At the HSE06@PBE level, InGaPAs in Cm shows a calculated band gap of 0.72 eV.
At the DFT-r2SCAN level, CaZrS3 in R32 shows a calculated band gap of 1.83 eV.
According to PBE+D3(BJ), a (110) film of InAs (about 9 Å thick, with P for the outermost As) has a calculated band gap of 0.93 eV.
According to HSE06@PBE, ordered Ga0.5Al0.5Sb in P3m1 has a calculated band gap of 0.76 eV.
At the HSE03 level, GaAl3B2P6 in Cm shows a calculated band gap of 1.24 eV.
At the DFT-HSE06 level, CsGeCl3 in R3m shows a calculated band gap of 2.05 eV.
According to DFT-PBE, zincblende CdS(1 1 0) in F-43m (slab thickness = 6.3 Å) has a calculated band gap of 1.75 eV. When bulk CdS (sphalerite, F-43m) is measured, the band gap is 2.42 eV (298 K).
At the revPBE level, B20 CoSi(0 0 1) (slab thickness = 6.6 Å) shows a calculated band gap of 0.00 eV.
According to DFT-PBEsol, BaAl4(1 0 0) in I4/mmm (slab thickness = 6.8 Å) has a calculated band gap of 0.00 eV.
According to rVV10, a two-dimensional crystal of BN in P-6m2 (3 monolayers) has a calculated band gap of 4.41 eV. Experiment gives BN (P-6m2) an optical gap of 5.83 eV (film, 1 layer, UV-vis absorption).
According to DFT-r2SCAN, layered LiRhO2 has a calculated band gap of 1.86 eV.
At the HSE06@PBE level, a sheet of SbBiSeTe2 in R3m (1 layer) shows a calculated band gap of 1.12 eV.
According to DFT-PBEsol, GaAlPAs in Cm has a calculated band gap of 1.16 eV.
According to DFT-r2SCAN, ordered AlP0.5As0.5(11-20) in P3m1 (slab thickness = 11.8 Å) has a calculated band gap of 1.96 eV.
At the HSE06@PBE level, TlI in Cmcm shows a calculated band gap of 2.53 eV. As measured, TlI (Cmcm) has a band gap of 2.79 eV.
According to HSE06@PBE, YGe2TaO8 in I-4m2 has a calculated band gap of 5.45 eV.
According to HSE06@PBE, ordered In0.5Ga0.5N(1 1 0) in I-42d (slab thickness = 3.4 Å) has a calculated band gap of 2.34 eV. Measurements on In0.5Ga0.5N (alloy, wurtzite, P63mc) find a band gap of 1.75 eV (film, 295 K, optical absorption).
At the PBE+D3 level, a two-dimensional crystal of CdBiO2Cl in P21/m (2 monolayers) shows a calculated band gap of 3.01 eV.
At the DFT-HSE06 level, Sc2Ge2S5 in P-3m1 shows a calculated band gap of 1.49 eV.
According to DFT-PBE, Cs2SnI6 double perovskite(1 1 1) (slab thickness = 20.9 Å) has a calculated band gap of 0.40 eV.
According to DFT-PBE, the (11-20) surface of hexagonal-diamond Ge in P63/mmc (8.1 Å film, hydrogen-capped) has a calculated band gap of 1.33 eV.
According to DFT-HSE06, In2AlP3 in Imm2 has a calculated band gap of 2.01 eV.
According to r²SCAN+D3(BJ), a two-dimensional crystal of HfSnS4 in P2/m (1 layer thick) has a calculated band gap of 0.71 eV.
According to DFT-HSE06, In3P2As in Cm has a calculated band gap of 1.20 eV.
According to DFT-PBE, the (001) surface of Ta2NbC3 in Immm (19.0 Å film) has a calculated band gap of 0.00 eV.
According to DFT-PBEsol, MgZrRuGa(1 1 0) in F-43m (slab thickness = 4.5 Å) has a calculated band gap of 0.00 eV.
At the HSEsol level, thortveitite (Sc2Si2O7) in C2/m shows a calculated band gap of 6.39 eV.
According to HSE06@PBE, Cs2NaTaS4 in Fddd has a calculated band gap of 3.95 eV.
According to HSE06@PBE, Cs2Au2I5Br in Fmm2 has a calculated band gap of 1.10 eV.
According to PBE0@PBE, Al3GaP4 in Cm has a calculated band gap of 3.04 eV.
At the HSE06@PBE level, Cd3SeTe2(0 1 0) in Imm2 (slab thickness = 20.2 Å) shows a calculated band gap of 1.54 eV.
At the HSE06@PBE level, the (001) surface of monoclinic ZrO2 in P21/c (5.2 Å film) shows a calculated band gap of 5.83 eV. When bulk ZrO2 (P21/c) is measured, the band gap is 5.5 eV.